AuBi3 [P4/mmm], at 2 GPa by WC → density of states within about 0.2 eV of the Fermi level 0.454 states/eV per atom, mean Fermi velocity 11.24 10⁵ m/s
cubic iron disulfide by r2SCAN meta-GGA → volume 13.2 Å³ per atom; vs experiment: volume = 13.24 Å³/atom (diffraction)
In2GaSe3 [C2/m], (001) biaxial strain, ε = -4.5% by DFT-LDA → calculated smallest direct gap 1.371 eV
ordered Ge0.4Si0.6 [C2/m], (001) biaxial strain, ε = +2% by Tersoff (force field) → volume 21.6 Å³ per atom
In3Ga2AlN6 [P3m1], +4.5% shear deformation between [11-20] and [1-100] by DFT (PBEsol) (remark: doubtful: the differences between the cells may be largely numerical noise or rounding) → electron effective mass 0.08 electron masses
arsenic telluride (As2Te3) [C2/m], under uniaxial strain of +1.6% in the [100] direction, other dimensions fixed by PBEsol+D3 → energy relative to the unstrained cell 1.490 meV/atom, uniaxial stress, positive in tension 1.005 GPa
GdCoNi4 [Cmmm], +0.5% uniaxial deformation along [100] by DFT (PBEsol) → density of states within about 0.2 eV of the Fermi level 1.204 states/eV per atom, spin polarisation near the Fermi level -53.54 %, largest spin moment on one atom 6.718 μB, energy relative to the unstrained cell 0.190 meV/atom, uniaxial stress, positive in tension 0.902 GPa
ordered Ge0.5Si0.5O2 [Cmmm], +0.8% uniaxial deformation along [100] by DFT (PBE) → hole mass (harmonic mean over directions) 1.294 m_e
ordered Sn0.375Si0.625 [P-43m], +2.4% uniaxial deformation along [111] by DFT (PBEsol) → volume 25.4 Å³ per atom
ordered In0.5Al0.5As0.75P0.25 [R3m] by SevenNet-0 (machine-learned potential) → volume 25.7 Å³ per atom
AgZrS2 [R3m] by PET-OMat-S (machine-learned potential) (remark: without LO-TO splitting) → highest zone-center phonon 304 cm⁻¹
Tl3CeF6 [Fm-3m] by r2SCAN meta-GGA → magnetic moment 0.09 μB per atom
SnS [Pnma] by GLLB-SC → calculated band gap 1.13 eV; vs experiment: band gap = 1.1 eV (herzenbergite, indirect)
ordered WSe1.75Te0.25 [Cm], +1.6% uniaxial deformation along [010] by GFN1-xTB (tight binding) → calculated band gap 1.02 eV
zinc-blende ZnS, (110) biaxial strain, ε = +0.75% by PBEsol+D3(BJ) → energy relative to the unstrained cell 1.119 meV/atom, mean in-plane stress, positive in tension 1.175 GPa
ordered YIn0.5Ga0.5O3 [P-6m2], at 8 GPa by DFT (PBEsol) → volume 12.6 Å³ per atom
Li3AgAuBr5 [Imm2] by PBE+D3(BJ) → electron effective mass 0.40 electron masses
ordered In0.75Ga0.25Sb0.25As0.75 [R3m], (0001) biaxial strain, ε = -1% by DFT-LDA → energy relative to the unstrained cell 2.191 meV/atom, mean in-plane stress, positive in tension -1.283 GPa
lithium hexafluorophosphate (LiPF6) [R-3], (0001) biaxial strain, ε = +2% by mBJ → electron effective mass 1.64 electron masses
geikielite (MgTiO3) [R-3], at 2.5 GPa by DFT (PBE) (remark: doubtful) → hole mass (harmonic mean over directions) 2.329 m_e
ordered Ga0.5Al1.5O3 [R-3], ordering with R-3 symmetry, 50% of pairs unlike by DFT (PBEsol) → density 4.618 g/cm³, mean distance to the nearest neighbour 1.871 Å, lattice constant a 4.835 Å, lattice constant c 26.28 Å
AgBSi [P63/mmc] by DFT (PBEsol) → volume 13.7 Å³ per atom
Cu2S [P43212] by PET-OMat-S (machine-learned potential) → volume 14.8 Å³ per atom; vs experiment: volume = 15.02 Å³/atom (diffraction)
In2SeS [P63mc] by PBE+D3(BJ) (remark: without LO-TO splitting) → highest zone-center phonon 272 cm⁻¹
LaYTi2Se6 [Fm-3m] by RPBE → calculated band gap 0.00 eV
GeSi2N4 [P21/m], -3.6% equibiaxial strain in (001), other strain components zero by PET-MAD-S 1.6 (machine-learned potential) → energy relative to the unstrained cell 50.72 meV/atom, mean in-plane stress, positive in tension -22.11 GPa
CdPb3O4, 2D sheet by DFT (PBEsol) → calculated band gap 2.23 eV
GdMnPb [P63/mmc] by DFT (PBE) (remark: not the ground state) → magnetic moment 3.54 μB per atom
ordered Sn0.2Si0.8C [P3m1], +1.5% equibiaxial strain in (0001), other strain components zero by r2SCAN meta-GGA → electron effective mass 0.33 electron masses
YBi2 [Cmcm] by BLYP (remark: doubtful) → density of states within about 0.2 eV of the Fermi level 0.544 states/eV per atom
cadmium chloride (CdCl2) [Ibam] by DFT (PBEsol) → hole mass (harmonic mean over directions) 1.132 m_e
AlB3P4 [P-43m] by GFN1-xTB (tight binding) → volume 14.3 Å³ per atom